According to vdW-DF2, spinel Sn3N4 in Fd-3m has a C33 of 198 GPa, a C44 of 111 GPa and a C66 of 111 GPa.
At the HSEsol level, trigonal dilithium hexafluorozirconate shows a formation energy per atom of -3.6 eV/atom.
In the lab, Y3Ga5O12 (Ia-3d) shows a Debye temperature of 585 K (garnet, from elastic constants). According to RPBE, Y3Ga5O12 in Ia-3d has a longitudinal sound velocity of 6.66 km s⁻¹, a shear wave velocity of 3.73 km s⁻¹ and a θD of 535 K.
In experiments on BiTeI (P3m1), the electronic permittivity is 19 (in the basal plane). According to PBE, bismuth tellurium iodide in P3m1 has an optical permittivity ε_opt of 9.37.
According to HSE06, Mn2ZnAs2 in P-3m1 has a formation energy per atom of -0.4 eV/atom.
At the HSE06+D3 level, Cr5B3 in I4/mcm shows a Cr spin moment of 1.64 μ_B.
When LiNbO3 (R3c) is measured, the formation enthalpy is -1338 kJ/mol. According to PBEsol, ferroelectric LiNbO3 in R3c has a formation energy per atom of -2.6 eV/atom.
According to PBE+D3, Reuss's bound, as under hydrostatic pressure, PbFeO(BO3) in Pnma (remark: D3 may have made this false) has a bulk modulus of 56 GPa.
As measured, YbSe (Fm-3m) has a bulk modulus of 61 GPa (powder, high-pressure X-ray diffraction). According to rev-vdW-DF2, rock-salt ytterbium(II) selenide in Fm-3m has a bulk modulus of 56 GPa.
In the lab, ThC2 (C2/c) shows a volume of 14.69 Å³/atom (diffraction). According to PBE, alpha-ThC2 in C2/c has a V/N of 16 A^3/atom.
In experiments on MnSiO3 (P21/c), the volume is 11.39 Å³/atom (diffraction). At the optB86b-vdW level, manganese(II) metasilicate in P2_1/c shows a V/N of 12 A^3/atom.
In the lab, BiVO4 (I41/a) shows a = 5.147, c = 11.722 Å (tetragonal scheelite type). At the optB88-vdW level, tetragonal scheelite bismuth vanadium tetraoxide shows an a of 5.151 angstrom and a c-axis length of 11.709 angstrom.
When BaF2 (Fm-3m) is measured, a = 6.184 Å (single crystal). According to LDA, frankdicksonite (barium difluoride) has an a of 6.045 angstrom.
At the HSE06 level, calcium zinc oxysulfide in P6_3mc shows a V/N of 17 A^3/atom.
Experimentally, Ca2CuO3 (Immm) has a band gap of 1.7 eV (electron spectroscopy). According to r²SCAN0, dicalcium cuprate in Immm has a theoretical band gap of 4.4 eV.
At the HISS level, RbInS2 in C2/c (r2SCAN+rVV10 optimized structure) shows a theoretical band gap of 3.8 eV.
At the OFR2 level, Na2Ga2GeS6 in Fdd2 shows a formation energy per atom of -0.9 eV/atom.
Experimentally, InSb2Se4Br (C2/m) has a volume of 27.35 Å³/atom (293 K, diffraction). At the r²SCAN0 level, InSb2Se4Br in C2/m shows a V/N of 29 A^3/atom.
In experiments on LaCuO2 (R-3m), a = 3.833, c = 17.092 Å (delafossite). At the optB86b-vdW level, delafossite LaCuO2 shows an a of 3.837 angstrom and a c-axis length of 16.966 angstrom.
At the PBE+D3 level, B11 TiAu shows a formation energy per atom of -0.5 eV/atom.
In the lab, Na2SO3 (P-3) shows a formation enthalpy of -1100.8 kJ/mol, or -1.9015 eV/atom (298 K). According to vdW-DF2, disodium sulfite in P-3 has a formation energy per atom of -1.8 eV/atom.
Measurements on BeTe (F-43m) find a bulk modulus of 66.8 GPa (zinc blende (B3), powder, 300 K). According to HSEsol, zinc-blende beryllium telluride has a bulk modulus of 63 GPa.
As measured, BiSI (Pnma) has a smallest direct gap of 1.63 eV (room-temperature photoluminescence peak). According to CAM-B3LYP, demicheleite-(I) (bismuth thioiodide) (r2SCAN+rVV10 optimized structure) has a theoretical smallest direct band-gap energy Eg,dir of 4.99 eV.
Experiment gives Ba2YCu3O7 (Pmmm) a longitudinal speed of sound of 4.2 km/s (ceramic, 300 K), a transverse speed of sound of 2.6 km/s (ceramic, 300 K) and a Debye temperature of 400 K (calorimetric, nominal O7-δ). At the PBE level, Y-123 (yttrium barium cuprate) shows a longitudinal sound velocity of 5.39 km s⁻¹, a shear wave velocity of 2.94 km s⁻¹ and a θD of 404 K.